Compound, Space group, System, Functional, Theoretical energy gap [eV], lab value
Sc2YLaO6, Cm, "(010) facet, thickness t = 3.5 Å", PBEsol, 2.92, -
W2S3Se, P2/m, -, GLLB-SC, 1.26, -
InYTe2Cl2, Pc, "freestanding sheet, 2-layer stack", LDA, 1.32, -
Ga2PAs, C2/m, "(001) facet, thickness t = 13.4 Å", LDA, 0.00, "bulk GaP0.5As0.5 (alloy, F-43m): band gap 2.05 eV"
ε-Cu3Sn, Pmmn, "(100) surface, 8.5 Å film", PBEsol, 0.00, "bulk Cu3Sn (Cmcm): band gap 0 eV (metallic, no gap)"
SnSiC2, P-6m2, -, HSE06, 1.22, -
zinc blende beryllium sulfide, F-43m, -, PBEsol, 2.96, band gap 5.5 eV
TaHfSi, Ima2, "(010) facet, thickness t = 9.5 Å", PBE, 0.00, -
In3Ag2, P-3m1, "(0001) facet, thickness t = 17.5 Å", r²SCAN+D4, 0.00, -
PtSn3Te8, P-3m1, "(10-10) facet, thickness t = 7.4 Å", PBE, 0.00, -
BNbO4, I41/amd, "(110) surface, 8.8 Å film", HSE06@PBE, 4.78, -
Y4P2S3, P-6m2, -, WC, 0.00, -
GaIn2YN4, Cm, "(010) facet, thickness t = 5.4 Å", HSE06@PBE, 1.50, -
HfIn2MgO6, P-3m1, "(11-20) facet, thickness t = 3.5 Å", HSE06@PBE, 3.59, -
GeSiN2O, Cc, "(010) facet, thickness t = 11.3 Å", PBE0@PBE, 4.65, -
BiSbSTe2, R3m, "sheet, 1 layer", PBE+D3, 0.91, -
Al2Si2O7, C2/c, -, HSE06@PBE, 7.11, -
W5Mo2, C2/m, "(110) surface, 8.6 Å film", MS2, 0.00, -
delta′-NbN, P63/mmc, "(10-10) surface, 5.1 Å film", LDA, 0.00, "bulk NbN (phase not stated): band gap 0 eV (a metal, no gap)"
HYO2, Pmn21, -, LDA, 5.15, -
Tl2O (thallium(I) oxide), R-3m, "freestanding sheet, 4-layer stack", HSE06, 1.19, -
Ca2SbCl, P3m1, "(11-20) facet, thickness t = 9.2 Å", HSE06@PBE, 1.90, -
CdMgGa2In2O8, Pm, -, PBE, 1.33, -
GeSi2N4, P21/m, "(010) surface, 4.4 Å film", LDA, 0.70, -